V3MnO8 (space group Cm) | r²SCAN | computed band gap 0.00 eV
SnPbMgTe3 (space group P3m1, #156), -1.5% [0001] uniaxial strain | r²SCAN | volume 31.1 A^3/atom
AuAgNi8 (space group P2/m, #10) | EAM (force field) (remark: without LO-TO splitting) | highest-frequency Γ mode without LO–TO splitting 289 cm^-1
AuIr2LiO6 (space group R3, #146) | LAK | computed band gap 0.00 eV
AlNi2Hf2As (space group I-42d, #122), +1% [001] uniaxial strain | GGA-PBEsol | volume 16.5 A^3/atom
SnZnBr6 (space group R-3, #148) | DD-RSH-CAM | computed band gap 2.19 eV
Sn5OTe4 (space group R-3m, #166) | HSE06 | computed band gap 0.00 eV
dicobalt carbide (Co2C) (space group Pnnm, #58), +0.8% [001] uniaxial strain | SevenNet-l3i5 (machine-learned potential) | volume 9.2 A^3/atom; vs expt.: unstrained Co2C (Pnnm): volume 9.38 Å³/atom (diffraction)
Ga3Se2S (space group P3m1), +1.5% biaxial strain in the (0001) plane, other dimensions held | MS2 | me* 0.22 m_e
MnLi2GeSe4 (space group I-42m, #121) | GGA-PBEsol | G_Hill 13.09 GPa | E_VRH 35.26 GPa | elastic modulus C11 54.33 GPa | elastic modulus C12 40.11 GPa | elastic modulus C13 29.01 GPa | elastic modulus C33 46.09 GPa
Fe2NbV3 (space group P4/mmm, #123) | LDA | net magnetization 0.17 μ_B/atom
Rb3K3H4Cl2 (space group C2, #5) | HSE06 | avg. NN distance at the Cl site (6 neighbors) 3.163 Å
Ir2TiWO8 (space group Cmm2, #35), biaxially strained by -0.5% in the (100) plane | r²SCAN | distance from oxygen to the furthest atom in its first coordination sphere 2.065 Å | lattice strain Δd/d0 of the (100) planes 0.234 %
Hf3TiC2S2 (space group P-6m2) | PET-MAD-S 1.6 (machine-learned potential) | volume 14.3 A^3/atom
NaP3O4Br2 (space group Amm2) | GGA-PBEsol | lowest zone-centre optic mode frequency (negative when imaginary) -359.8 cm^-1 | direction-averaged optical dielectric constant 7.544 | zero-frequency electronic refractive index (directional average) 2.747
CdZnCu4Si2S4Se4 (space group P1, #1) | N12-SX | computed smallest valence-to-conduction band gap at the same k-point 2.026 eV